At the SevenNet-0 (machine-learned potential) level, InGaS3 [R3c] (+3% shear strain between [11-20] and [1-100]) shows an elastic strain energy of -0.618 meV per atom and a shear stress of -0.087 GPa.
At the DFT (LDA) level, wurtzite GaN [P63mc] shows an electron band mass of 0.16 m0. As measured, it has an electron mass of 0.22 m_e (300 K, experimental literature value).
At the HSE06@PBE level, InGa2AlS6 (indium gallium aluminum sulfide) [No. 146] shows a computed lowest direct band-gap energy E_dir of 1.712 eV.
At the rev-vdW-DF2 level, TlAuAsCl [No. 156] (P = 2 GPa) shows a volume of 28.7 Å³ per atom.
According to DFT-PBEsol, CrMoN2 [P-3m1] has a DOS near EF (about ±0.2 eV) of 0.654 states/eV per atom, an average Fermi velocity of 4.518 10⁵ m/s, a modulus of rigidity (Hill average) of 251.2 GPa, a VRH Young's modulus of 617.2 GPa, a stiffness matrix element C11 of 635.4 GPa and a stiffness matrix element C12 of 203.2 GPa.
At the DFT-PBE level, CoPdSi2 (cobalt palladium silicide) [No. 11] (applied [100]–[010] shear of +1.2%) shows a computed energy gap of 0.00 eV.
At the DFT-PBEsol level, Nb2O2F3 [C2/c] (+3% biaxial strain in the (001) plane) shows an average in-plane stress (σxx + σyy)/2 (tensile > 0) of 5.388 GPa.
At the rev-vdW-DF2 level, Sn5S3Se7 [No. 156] shows a volume of 25.3 Å³ per atom.
According to HSEsol, Zn3Hg2S2Se3 [No. 160] has a computed lowest direct band-gap energy E_dir of 0.688 eV.
According to DFT-PBE, MnAlO3 (manganese aluminum oxide) [No. 2] (-1.2% equibiaxial strain in (001)) has a lattice parameter along the a axis of 4.755 angstrom, a b lattice parameter of 4.887 angstrom, a c lattice constant of 5.209 angstrom, a D_calc of 4.542 g/cm^3, a mean nearest-neighbour distance of 1.864 angstrom and a minimum distance from Mn to its nearest neighbors of 1.864 angstrom.
According to PET-MAD-S 1.6 (machine-learned potential), MgCu4Sn [F-43m] (at 8 GPa) has a volume of 13.3 Å³ per atom.
At the DFT-r2SCAN level, intermetallic HfTi3 [No. 44] (+1.2% [100] uniaxial strain) shows a DOS near EF (about ±0.2 eV) of 0.907 states/eV per atom and an average Fermi velocity of 3.047 10⁵ m/s.
According to DFT (LDA), HgSnSeTe [No. 160] (remark: without LO-TO splitting) has a highest optical phonon frequency at Γ of 132 cm⁻¹.
According to DFT-PBE, Tm2Mn2Ge3Si [Immm] has an E_form of -0.40 eV atom⁻¹.
According to DFT-PBEsol, intermetallic Co3Ag [No. 47] (+3% equibiaxial strain in (001)) has a lattice parameter along the a axis of 2.675 angstrom, a b lattice parameter of 3.565 angstrom, a c lattice constant of 5.217 angstrom, a D_calc of 9.499 g/cm^3, a mean nearest-neighbour distance of 2.403 angstrom and a minimum distance from Ag to its nearest neighbors of 2.608 angstrom.
At the DFT (LDA) level, Ge3Si3N8 [No. 146] ((0001) plane strained biaxially by +2.25%, remaining dimensions unchanged) shows an elastic strain energy of 17.92 meV per atom and an average in-plane stress (σxx + σyy)/2 (tensile > 0) of 12.17 GPa.
According to DFT-PBEsol, fluorite-type RuO2 has a volume of 9.1 Å³ per atom. Experiment gives RuO2 (P42/mnm) a volume of 10.45 Å³/atom (diffraction).
According to DFT-PBEsol, B2 RhAl [Pm-3m] has a DOS near EF (about ±0.2 eV) of 0.276 states/eV per atom and an average Fermi velocity of 5.632 10⁵ m/s.
According to PBE+D3, CsCl-type AuLi (remark: doubtful) has an average Fermi velocity of 8.482 10⁵ m/s.
According to DFT-PBE, GeBiInTe4 [No. 119] (P = 8 GPa) has a relative volume variation of -14.03 %.
According to r²SCAN+SOC, rock-salt BiY has a volume of 31.5 Å³ per atom.
According to DFT-PBE, Cd3Zn3SSe5 [P3m1] has an electron band mass of 0.09 m0.
According to WC, a sheet of CdSiSeTe2 (-1% uniaxial strain in its plane, at right angles to a shortest lattice vector) (remark: doubtful) has a DOS near EF (about ±0.2 eV) of 0.370 states/eV per atom.
According to AM05, PdPt3GeSi3 [No. 6] (-0.5% equibiaxial strain in (010)) has a DOS near EF (about ±0.2 eV) of 0.232 states/eV per atom, an elastic strain energy of 0.546 meV per atom and an average in-plane stress (σxx + σyy)/2 (tensile > 0) of -1.101 GPa.
At the PET-OMat-S (machine-learned potential) level, cubic InP [No. 216] (-1% equibiaxial strain in (001)) shows a volume of 26.2 Å³ per atom. Experimentally, unstrained InP (F-43m) has a volume of 25.41 Å³/atom (diffraction).
At the DFT-HSE06 level, ZrGe3O8 [No. 21] shows a computed energy gap of 4.01 eV.
At the SevenNet-l3i5 (machine-learned potential) level, Mo6NiSe8 [R-3] shows a volume of 20.1 Å³ per atom.
According to DFT-PBEsol, Pb2TiNbO6 (lead titanium niobium oxide) [No. 123] has a net magnetization of 0.00 Bohr magnetons per atom.
At the WC level, Sr2ZrRuO6 (strontium zirconium ruthenium oxide) [No. 87] shows a net magnetization of 0.20 Bohr magnetons per atom.
At the r²SCAN+rVV10 level, AlLiNBr [No. 160] shows a computed energy gap of 0.30 eV.
According to DFT-PBE, LuTaO4 [P-4m2] has a direction-averaged hole mass mh (harmonic mean) of 1.475 m0.
According to DFT-PBEsol, intermetallic PdNiAuZn [No. 131] (remark: doubtful: the cells may differ in a second way, such as a distortion that only some of them made, so their differences needn't come from the stated change) has a volume of 13.7 Å³ per atom.